{"formula": "Au3Cu5Sb8", "sg": "P-3m1", "case": "+2% biaxial strain in the (0001) plane", "xc": "MACE-MPA-0 (machine-learned potential)", "cell volume per atom [A^3/atom]": 22.2}
{"formula": "ZnCd2MgTe4", "sg": "Pm, monoclinic", "xc": "DFT (r2SCAN)", "cell volume per atom [A^3/atom]": 33.1}
{"formula": "Mo3TaS8", "sg": "Imm2, orthorhombic", "case": "+1% uniaxial strain along [010]", "xc": "PBE+D3(BJ)", "cell volume per atom [A^3/atom]": 17.7}
{"formula": "ordered Hf0.25Ti0.75O2", "sg": "P-42m, tetragonal", "xc": "DFT (r2SCAN)", "theoretical band gap [eV]": 2.87}
{"formula": "rubidium aluminate (RbAlO2)", "sg": "Fd-3m, cubic", "case": "+2.4% biaxial strain in the (001) plane", "xc": "DFT-PBEsol", "cell volume per atom [A^3/atom]": 16.5, "expt.": "unstrained RbAlO2 (Fd-3m): volume 15.47 Å³/atom (diffraction)"}
{"formula": "PdPtSi", "sg": "I-4m2, tetragonal", "xc": "DFT-PBEsol", "frequency of the lowest Γ-point optical mode (negative values denote imaginary frequencies) [1/cm]": 175.4}
{"formula": "VNiAgO4", "sg": "Pnma, orthorhombic", "xc": "PBE+U", "theoretical band gap on the k-point mesh, which may exceed the true gap (0 if below 0.1 eV) [eV]": 2.07}
{"formula": "TlScS2", "sg": "P63/mmc, hexagonal", "case": "+1% biaxial strain in the (10-10) plane", "xc": "DFT-PBEsol", "theoretical band gap [eV]": 0.78, "expt.": "unstrained TlScS2 (P63/mmc): band gap 1.51 eV (optical)"}
{"formula": "ScLuSi2O7", "sg": "C2, monoclinic", "case": "+3% biaxial strain in the (001) plane", "xc": "hybrid DFT (HSE06)", "theoretical direct gap E_g,dir [eV]": 6.440}
{"formula": "cuprostibite (dicopper antimonide)", "xc": "r2SCAN+rVV10", "theoretical band gap [eV]": 0.00, "expt.": "band gap 0 eV (a metal, no gap)"}
{"formula": "Al2BiLaO6", "sg": "R32, rhombohedral", "xc": "DFT-PBE", "frequency of the lowest Γ-point optical mode (negative values denote imaginary frequencies) [1/cm]": -86.01, "mean high-frequency relative permittivity": 5.831, "orientationally averaged refractive index in the long-wavelength limit": 2.415, "signed birefringence (n_ε − n_ω)": 0.028}
{"formula": "Al3SbAs2", "sg": "P3m1", "xc": "GW (G0W0 from LDA)", "theoretical direct gap E_g,dir [eV]": 0.993}
{"formula": "HfVO4", "sg": "R-3m", "xc": "vdW-DF", "remark": "doubtful: it includes the strain energy of another functional's geometry", "enthalpy of formation [eV per atom]": -2.89}
{"formula": "Sr2ZrTiO6", "sg": "P4/mmm", "xc": "DFT-PBEsol", "lattice parameter a [angstrom]": 5.655, "length of lattice vector c [angstrom]": 4.035, "mass per unit volume [g/cc]": 5.281, "mean NN distance [angstrom]": 2.138, "minimum Ti–neighbor distance d_min [angstrom]": 1.935}
{"formula": "ZnCdSeTe", "sg": "R3m, rhombohedral", "xc": "HSE06+D3(BJ)", "theoretical direct gap E_g,dir [eV]": 0.756}
{"formula": "CdSSe4", "sg": "Pmn21, orthorhombic", "xc": "rev-vdW-DF2", "theoretical direct gap E_g,dir [eV]": 0.506}